DFT results

Measurements on unstrained NiAl (Pm-3m) find a volume of 11.96 Å³/atom (diffraction). According to PBE, B2 NiAl ((001) in-plane biaxial strain of +0.5%) has a volume of 12.1 A^3/atom. At the PBEsol level, CaIn$_2$Si$_2$ in P4mm, No. 99 ((001) in-plane biaxial strain of +2%) shows a volume of 27.8 A^3/atom. At the rSCAN level, Al$_4$PAs$_2$Sb in Pmm2, No. 25 ([100] axis strained uniaxially by +0.8%) shows a volume of 23.8 A^3/atom. According to r²SCAN, K$_5$NaSe$_3$ in P$\bar{6}$2m, No. 189 has a volume of 36.4 A^3/atom.